CaCu5-type LaNi$_5$, +1.6% biaxial strain in (0001), no Poisson relaxation
functional: WC
magnetic moment per atom: 0.20 Bohr magnetons per atom

intermetallic Co$_3$Al in P$\bar{6}$m2, No. 187
functional: PBEsol
magnetic moment per atom: 0.97 Bohr magnetons per atom

Heusler MnNi$_2$In
functional: LDA
magnetic moment per atom: 1.05 Bohr magnetons per atom
expt.: saturation moment per atom = 1.085 μB (low-temperature magnetization)

WReSe$_4$ (tungsten rhenium selenide) in P$\bar{6}$m2, No. 187
functional: PBE
magnetic moment per atom: 0.10 Bohr magnetons per atom

La3RuAl2O9 in P4/mmm
functional: PBEsol
magnetic moment per atom: 0.02 Bohr magnetons per atom

intermetallic FeCo$_2$Ni in P4/mmm, No. 123
functional: PBE
magnetic moment per atom: 1.53 Bohr magnetons per atom

intermetallic CoAg$_2$Al in P3m1, No. 156, uniaxial strain ∥ [11$\bar{2}$0]: +1.5%, transverse dimensions constant
functional: PBEsol
remark: doubtful
magnetic moment per atom: 0.27 Bohr magnetons per atom

HMnO$_2$ in Cmcm, No. 63, constrained to the HCoO$_2$ lattice
functional: r2SCAN
magnetic moment per atom: 1.00 Bohr magnetons per atom

K$_3$CoGe$_4$ (potassium cobalt germanide) in Pmmn, No. 59
functional: PBE
magnetic moment per atom: 0.07 Bohr magnetons per atom

intermetallic MnFe$_2$Ni$_2$ in P4/mmm, No. 123, uniaxial [001] strain of -1.5%
functional: PBE
remark: doubtful
magnetic moment per atom: 1.20 Bohr magnetons per atom

TaVSe$_5$ (tantalum vanadium selenide) in I4mm, No. 107
functional: PBE
magnetic moment per atom: 0.07 Bohr magnetons per atom

intermetallic FeCoPdCu in Pmmm, No. 47
functional: PBE
magnetic moment per atom: 1.23 Bohr magnetons per atom